DFT results

Task: estimate the r2SCAN result for CdZnIn4O8 [F-43m] (+1.5% uniaxial strain along [001]).
Answer: energy relative to the unstrained cell 0.960 meV/atom and uniaxial stress, positive in tension 1.622 GPa

Task: estimate the r2SCAN result for ordered Ge₀.₂₅Si₀.₇₅O₂ [C2/m].
Answer: hole mass (harmonic mean over directions) 1.276 m_e

Task: estimate the MACE-MPA-0 (machine-learned potential) result for LiMnNbO₄ [Imma] (remark: not the ground state).
Answer: shear modulus (Hill average) 37.76 GPa, Young's modulus (Hill average) 98.53 GPa, Poisson's ratio (Hill average) 0.305, longitudinal speed of sound in a polycrystal 5.765 km/s, transverse speed of sound in a polycrystal 3.055 km/s and elastic Debye temperature 434.2 K

Q: What does r²SCAN+rVV10 give for Ba₃FeN₃ [P6₃/m]?
A: The computed band gap is 0.3 eV.

Task: estimate the PW91 result for CoNiAs₂ [P3̄m1].
Answer: computed band gap 0.0 eV

Q: What does BLYP give for cassiterite (SnO₂) (remark: doubtful)?
A: The shear modulus (Hill average) is 66.75 GPa, the Young's modulus (Hill average) is 171.7 GPa, the elastic constant C11 is 157.1 GPa, the elastic constant C12 is 109.7 GPa, the elastic constant C13 is 100.2 GPa and the elastic constant C33 is 317.4 GPa.
In the lab, it shows a shear modulus of 98 GPa (polycrystal, ultrasonic), a Young's modulus of 263 GPa (298 K), a C11 of 261.7 GPa (single crystal), a C12 of 177.2 GPa (cassiterite (rutile structure), 298 K), a C13 of 155.5 GPa (cassiterite (rutile structure), 298 K) and a C33 of 449.6 GPa (single crystal).

Task: estimate the HSE06@PBE result for HfZrO4 [P-4m2].
Answer: computed smallest direct gap 6.346 eV

Q: What does r2SCAN give for CoAuNi2Si4 [Pm]?
A: The density of states within about 0.2 eV of the Fermi level is 0.288 states/eV per atom.

Q: What does MACE-MPA-0 (machine-learned potential) give for MnFePtPd₅ [Pmmm]?
A: The shear modulus (Hill average) is 71.80 GPa, the Young's modulus (Hill average) is 188.6 GPa, the Poisson's ratio (Hill average) is 0.314, the longitudinal speed of sound in a polycrystal is 4.785 km/s, the transverse speed of sound in a polycrystal is 2.494 km/s and the elastic Debye temperature is 336.4 K.

Task: estimate the AM05 result for Hf₂TiSiO₈ [I4̄m2] (+2.4% uniaxial strain along [110], other dimensions held).
Answer: energy relative to the unstrained cell 4.910 meV/atom and uniaxial stress, positive in tension 6.491 GPa

Q: What does MACE-MPA-0 (machine-learned potential) give for Mg₂SnGeO₆ [R3]?
A: The elastic constant C44 is 82.92 GPa, the Poisson's ratio (Hill average) is 0.271, the longitudinal speed of sound in a polycrystal is 7.246 km/s, the transverse speed of sound in a polycrystal is 4.060 km/s and the elastic Debye temperature is 608.4 K.

Task: estimate the rSCAN result for Sc₂NbVGa₄Sb₄ [C222].
Answer: density of states within about 0.4 eV of the Fermi level 0.469 states/eV per atom

Task: estimate the PBEsol result for cubic perovskite CaZrO₃ (at 6 GPa).
Answer: volume 13 Å³ per atom
Experimentally, CaZrO3 (Pm-3m) at ambient pressure has a volume of 12.99 Å³/atom (diffraction).

Q: What does MACE-MPA-0 (machine-learned potential) give for ZrSiGe₂S₈ [Immm]?
A: The formation energy is -0.4 eV per atom.

Task: estimate the PBEsol result for SiAl₂ [P3̄m1].
Answer: density of states within about 0.2 eV of the Fermi level 0.396 states/eV per atom and mean Fermi velocity 13.27 10⁵ m/s

Task: estimate the rev-vdW-DF2 result for GeBi₂Sb₂Te₇ [P3m1].
Answer: computed band gap 0.3 eV

Q: What does PBE give for MoSiC₂ [P6₃mc]?
A: The formation energy is 0.3 eV per atom.

Task: estimate the PBE+D3(BJ) result for β-InSe (+1% biaxial strain in the (0001) plane).
Answer: strain normal to the (0001) plane -0.689 %

Task: estimate the PBE0@PBE result for a nanosheet of PbO (+2% uniaxial strain along a shortest lattice vector).
Answer: computed smallest direct gap 4.627 eV

Q: What does PBE give for HgBa2CdO4 [P4/mmm]?
A: The density of states within about 0.2 eV of the Fermi level is 0.153 states/eV per atom.

Task: estimate the r2SCAN result for LiH₂OCl [Cmcm] (+0.75% biaxial strain in the (100) plane) (remark: doubtful).
Answer: hole mass (harmonic mean over directions) 1.674 m_e

Q: What does EAM (force field) give for Ti2MoCo [P2/m]?
A: The bulk modulus is 130 GPa.

Q: What does PBEsol give for K₂Na₂GeSe₄ [Fddd] (remark: doubtful: it includes the strain energy of another functional's geometry)?
A: The formation energy is -0.9 eV per atom.

Q: What does PET-OMAD-S+D3(BJ) (machine-learned potential) give for ordered MoS₀.₇₅Se₁.₂₅ [Pm] (+0.5% uniaxial strain along [100])?
A: The energy relative to the unstrained cell is 0.257 meV/atom and the uniaxial stress, positive in tension is 0.915 GPa.